Benchmark for SrCu2(BO3)2 (I4/mcm)

Volume
- calculated, r²SCAN: 12.3 Å³/atom
- calculated, r2SCAN+U: 12.28 Å³/atom
- lab: 12.25 Å³/atom (diffraction)